Calculated properties

SnSe, sheet, +2.4% biaxial strain in its plane by PBE -> E_vac − E_VBM 4.66 eV
ordered Cd0.4Zn0.6Se0.8Te0.2 in Imm2, #44, (001)-plane biaxial strain: +1.5% by PBE -> lattice constant a 4.292 Å, lattice parameter b 4.312 Å, cell length c 29.64 Å, mass density 5.232 g/cm^3, mean nearest-neighbour (NN) spacing 2.585 Å, min. Cd–1NN distance 2.677 Å
VTaO5 in P2/m, #10 by PBEsol (remark: doubtful) -> average electron effective mass 1.51 m_e
niobium(IV) sulfide, isolated sheet, in-plane strain: +1.5%, biaxial by PBE -> lowest optical-branch frequency at the BZ center (negative for an imaginary mode) 194.9 cm-1
TiSnS4 in P-3m1, #164 by SevenNet-l3i5+D3(BJ) (machine-learned potential) -> mean atomic volume 20.2 Å³/atom
Ga3Co2Eu in Cmcm, #63 by PBE+U -> mean atomic volume 17.1 Å³/atom; vs measured: volume = 16.84 Å³/atom (diffraction)
delta-niobium(III) nitride by MACE-MPA-0 (machine-learned potential) -> incompressibility 335 GPa; vs measured: bulk modulus = 319 GPa (on a polycrystal)
CrMo2N3 in Cmc2_1, #36, (001)-plane biaxial strain: +1.2% by AM05 -> density of states within about 0.4 eV of the Fermi energy 0.641 states/eV per atom
Bi5SbSe4Te5 in Cm, #8 by PBE+D3(BJ) -> mean atomic volume 30.9 Å³/atom
AlGa2In3As6 in P3m1, #156 by PET-OMat-S+D3(BJ) (machine-learned potential) -> lowest optical-branch frequency at the BZ center (negative for an imaginary mode) 27.73 cm-1
VTi2Hf2N5 in I4/mmm, #139, (001)-plane biaxial strain: +2% by PBEsol -> out-of-plane strain ε⊥ for the (001) orientation -0.779 %
ScLaBr4Cl2 in Pm, #6, ε = +1.5% along [001], all other strain components zero by SCAN -> average electron effective mass 1.97 m_e
ordered In0.4Ga0.4Al0.2Sb in R3m, #160, (0001)-plane biaxial strain: +0.75% by r2SCAN -> E_strained − E_unstrained 1.172 meV atom⁻¹, direction-averaged in-plane stress σip (positive for tension) 0.778 GPa
Ti2BiLiO6 in P4/mmm, #123 by revPBE (remark: doubtful: it includes the strain energy of another functional's geometry) -> E_form -2.35 eV per atom
GaAlP2 in P-4m2 by PBEsol -> E_form -0.49 eV per atom
NbVO4 in P2_1, #4, ε = +3% along [100], all other strain components zero by PBEsol -> net magnetization 0.33 μB per atom